DFT results

optB88-vdW run on Cu2ZnSnS4 (I-4) finished: mean atomic volume = 20 Å3/atom [measured: volume = 20.02 Å³/atom (293 K, diffraction)]
rev-vdW-DF2 run on tetraboron carbide (Cm) finished: longitudinal elastic wave velocity = 14.1 km s⁻¹, speed of sound (shear) = 8.84 km s⁻¹, Debye temperature θ_D = 1493 K [measured: B4C (R-3m): longitudinal speed of sound = 13.78 km/s (ceramic, hot pressed, 0.8% voids), transverse speed of sound = 8.78 km/s (ceramic, 298 K, hot-pressed, 97% purity, about 99% dense, unstressed, ultrasonic pulse-echo); B4C (rhombohedral, R-3m): Debye temperature = 1300 K]
revPBE+D3 run on BaCuB2O5 (C2) (remark: of the electrons alone, at long wavelengths) finished: n = 2.00, optical anisotropy Δn = 0.541
B3LYP run on inverse spinel CuFe2O4 (Imma) finished: high-frequency dielectric constant ε_∞ = 6.09